First-principles data

Crystal	Space group	System	Theory	Remark	Electron affinity [eV]	measured
InGaSe₂	No. 160	2D sheet, 3 layers	revPBE+D3(BJ)	doubtful	4.1	-
chalcopyrite CaGeN₂(110) surface	-	7.7 Å film	r2SCAN+D3(BJ)	-	2.3	-
MgZnO₂(11-20) surface	No. 160	4.8 Å film	HSE03	-	3.1	-
HfZrO4	P21/m	(010) surface, 3.6 Å film	LDA	-	3.1	-
Mg₂SnBr₆	No. 12	2D sheet, 1 layer	r2SCAN+D3(BJ)	-	3.4	-
InAlS₃	No. 8	2D sheet, 3 layers	PBEsol+D3(BJ)	doubtful	5.5	-
Si₂CGe(11-20) surface	No. 156	3.5 Å film	PBE	-	4.4	-
Si₃H	-	2D sheet, with Cl for the outermost H	PBE0@PBE	-	4.2	-
MgZnSe₂(10-10) surface	No. 186	7.1 Å film	vdW-DF-cx	-	4.2	-
Ga₃AsSb₂(11-20) surface	No. 156	8.6 Å film	revPBE	-	3.7	-
GeSiO₄(100) surface	No. 113	8.6 Å film	vdW-DF-C09	-	5.6	-
Ag₂IBr(100) surface	No. 129	8.6 Å film	HSE06@PBE	-	4.1	-
ScInN₂(11-20) surface	No. 166	8.2 Å film	r2SCAN+D3(BJ)	-	3.7	-
Sn₃C₂Ge(11-20) surface	No. 156	3.8 Å film	r²SCAN	-	4.1	-
ScAlN₂(10-10) surface	No. 166	3.5 Å film	PBEsol	-	2.8	-
SnGeSe₂	No. 26	2D sheet, 1 layer	r2SCAN+rVV10	doubtful	3.6	-
TlBiCl4	Cmmm	(010) surface, 20.2 Å film	PBE	-	4.7	-
GaAl₃N₄(11-20) surface	No. 166	7.3 Å film	PBE	-	4.4	-
InGa₂ScN₄(11-20) surface	No. 156	8.4 Å film	PBEsol	-	3.6	-
rutile titanium dioxide(100) surface	-	9.2 Å film	PBEsol	-	5.3	TiO2 (rutile, P42/mnm): electron affinity = 4 eV (single crystal, vacuum-reduced n-type, derived using Au work function 4.9 eV, Au Schottky barrier height)
potassium fluoride (KF)	-	(001)-oriented film, about 14 Å thick, with Ag for the outermost K	r²SCAN	-	4.2	-
AlSb	F-43m	(110) surface, 11.0 Å film	SCAN	-	4.3	electron affinity = 3.65 eV (single crystal, (110) face, photoelectric threshold minus gap)
LiZnP	-	(110) film, about 14 Å thick, with In for the outermost Li	PBE+D3(BJ)	-	3.0	-
WMoTe4	Cm	sheet, 2 layers	PBEsol	doubtful	3.8	-
In2TeSe	R3m	sheet, 3 layers	r2SCAN+D3(BJ)	doubtful	4.1	-
GeSiN₂O(001) surface	No. 4	19.2 Å film	PBEsol	-	3.7	-
zinc-blende GaP	F-43m	(110) surface, 7.7 Å film	SCAN	-	4.2	electron affinity = 3.74 eV ((110) face, photoemission ionisation energy less the band gap)
SnSb₂Te₄	No. 166	2D sheet, 2 layers	r2SCAN+rVV10	-	4.3	-
Al₂CS(11-20) surface	No. 156	3.4 Å film	PBE	-	3.4	-
Hg₃S₂Se(010) surface	No. 8	6.3 Å film	PBEsol	-	4.6	-
InScO₃(100) surface	No. 12	11.5 Å film	LAK	-	3.8	-
Mg₂H₂O₃	No. 164	2D sheet, 2 layers	LDA	-	1.1	-